DFT results

r2SCAN+rVV10 predicts that AlNbCl<sub>8</sub> (Cmcm) has a formation energy of -1.67 eV/atom.
HSE06 hybrid DFT gives MoSiO5 (C2/c) a formation energy of -2.12 eV/atom.
r2SCAN+rVV10 gives MnGe<sub>2</sub>Se<sub>4</sub> (C2/m) a formation energy of -0.42 eV/atom.
r2SCAN meta-GGA predicts that Ba4VN4 (P-1) has a formation energy of -1.04 eV/atom.
r2SCAN+rVV10 predicts that YCBr (C2/m) has a formation energy of -1.31 eV/atom.
r2SCAN meta-GGA predicts that VFe4Co (P4/mmm) has a formation energy of -0.13 eV/atom.
r2SCAN meta-GGA predicts that Li2Ta3N5 (C2/m) has a formation energy of -1.30 eV/atom.
r2SCAN+rVV10 predicts that Ti<sub>3</sub>Mo<sub>2</sub>Si<sub>3</sub> (P6<sub>3</sub>/mcm) has a formation energy of -0.69 eV/atom.
r2SCAN+rVV10 predicts that Ta<sub>3</sub>Te<sub>2</sub> (I4/mmm) has a formation energy of -0.28 eV/atom.
r2SCAN meta-GGA predicts that double perovskite strontium zinc tungstate (P2<sub>1</sub>/c) has a formation energy of -2.71 eV/atom.
r2SCAN+rVV10 gives Er2(CN2)NBr (Cmmm) a formation energy of -1.56 eV/atom.
r2SCAN+rVV10 predicts that In<sub>31</sub>WTe<sub>16</sub>S<sub>32</sub> (Cm) has a formation energy of -0.58 eV/atom.
r2SCAN meta-GGA predicts that InOsO<sub>4</sub> (P2/c) has a formation energy of -1.38 eV/atom.
Measurements on TiCu4 (Pnma) find a formation enthalpy of -27.65 kJ/mol (calorimetry). r2SCAN meta-GGA gives TiCu<sub>4</sub> (Pnma) a formation energy of -0.09 eV/atom.
r2SCAN meta-GGA predicts that DyZnGa (P6<sub>3</sub>/mmc) has a formation energy of -0.65 eV/atom.
r2SCAN meta-GGA gives IrAl<sub>3</sub> (P6<sub>3</sub>/mmc) a formation energy of -0.75 eV/atom.
Measurements on FeSO4 (Cmcm) find a formation enthalpy of -928.85 kJ/mol (298 K). r2SCAN+U gives alpha-ferrous sulfate a formation energy of -1.64 eV/atom.
r2SCAN meta-GGA gives PdPt<sub>6</sub>Sb (Fm-3m) a formation energy of -0.12 eV/atom.
r2SCAN+rVV10 predicts that Y<sub>2</sub>FeC<sub>2</sub> (Pnma) has a formation energy of -0.31 eV/atom.
r2SCAN+rVV10 predicts that Na<sub>2</sub>CdSnS<sub>4</sub> (I-4) has a formation energy of -0.94 eV/atom.
DFT-LDA predicts that ScWSi (P-62m) has a formation energy of -0.45 eV/atom.
r2SCAN meta-GGA gives Sc<sub>31</sub>VAg<sub>32</sub> (Im-3m) a formation energy of -0.25 eV/atom.
r2SCAN meta-GGA gives Heusler Cu2ZrAl (Fm-3m) a formation energy of -0.39 eV/atom.
r2SCAN meta-GGA gives HfMnSb2 (P-3m1) a formation energy of -0.44 eV/atom.